DFT results

[PBE+D3(BJ)] ordered GaTe0.125Se0.875 (P3m1), +0.5% [11-20] uniaxial strain: atomic volume = 25.2 Å³ per atom
[PBEsol] GeSi2O6 (C222), +3% [010] uniaxial strain: atomic volume = 14.8 Å³ per atom
[PET-MAD-S 1.6 (machine-learned potential)] CoPdGe2 (Pmn21): atomic volume = 14.5 Å³ per atom
[MACE-MPA-0 (machine-learned potential)] SrHgPCl (Pmm2): atomic volume = 30.2 Å³ per atom
[MACE-MPA-0+D3(BJ) (machine-learned potential)] Hf2ZrSSe5 (P3m1), -1.6% biaxial strain in the (0001) plane: atomic volume = 23.2 Å³ per atom
[PBEsol] ThCr2Si2 (I4/mmm), +1% biaxial strain in the (001) plane: atomic volume = 17.0 Å³ per atom
[EAM (force field)] NiTa2 (Fm-3m), -1.6% uniaxial strain along [001]: atomic volume = 16.7 Å³ per atom [experiment: unstrained NiTa2 (I4/mcm): volume = 15.55 Å³/atom (diffraction)]
[optB86b-vdW] hcp Pd (P63/mmc): atomic volume = 15.0 Å³ per atom [experiment: Pd (Fm-3m): volume = 14.75 Å³/atom (diffraction)]
[PET-MAD-S 1.6 (machine-learned potential)] gamma-In2Se3 (P61): atomic volume = 29.6 Å³ per atom [experiment: volume = 28.22 Å³/atom (diffraction)]
[LDA] In3NSb2 (Immm), under 3 GPa: atomic volume = 21.2 Å³ per atom
[r2SCAN+D3(BJ)] InAlAsSb (Pmm2), (100) plane strained biaxially by +1.5%: atomic volume = 28.9 Å³ per atom
[PET-OMat-S (machine-learned potential)] TiCoNi2Al2 (Amm2): atomic volume = 12.6 Å³ per atom
[PBEsol] 2H-AgInO2: atomic volume = 14.7 Å³ per atom [experiment: AgInO2 (R-3m): volume = 14.63 Å³/atom (diffraction)]
[GFN1-xTB (tight binding)] zinc-blende AlAs (F-43m), (001) plane strained biaxially by -4.5%: atomic volume = 20.8 Å³ per atom [experiment: unstrained AlAs (F-43m): volume = 22.67 Å³/atom (diffraction)]
[LAK] L12 Pt3Ga: atomic volume = 15.5 Å³ per atom [experiment: Pt3Ga (P4/mbm): volume = 14.76 Å³/atom (diffraction)]
[EAM (force field)] PtPd2 (Cmmm): atomic volume = 14.7 Å³ per atom
[PBEsol] Ag (Im-3m): atomic volume = 16.7 Å³ per atom [experiment: Ag (Fm-3m): volume = 17.05 Å³/atom (293 K, diffraction)]
[PBEsol] ordered In0.5Ga0.5N (P3m1), (0001) plane strained biaxially by +1.5%: atomic volume = 13.8 Å³ per atom
[PBEsol] RuCu9Al2 (P-3m1), at 7.5 GPa: atomic volume = 11.5 Å³ per atom
[MACE-MPA-0 (machine-learned potential)] Sc2TaNbO8 (P2): atomic volume = 12.0 Å³ per atom
[PBEsol] TaSiC2 (P3m1): atomic volume = 11.7 Å³ per atom
[optB88-vdW] PbGe4Se3Te2 (R3m): atomic volume = 28.0 Å³ per atom
[r2SCAN] Li3Pb (Fm-3m): atomic volume = 18.7 Å³ per atom [experiment: volume = 18.69 Å³/atom (diffraction)]
[PBEsol] Ge9SnSi2 (Cm), +3% [010] uniaxial strain: atomic volume = 23.7 Å³ per atom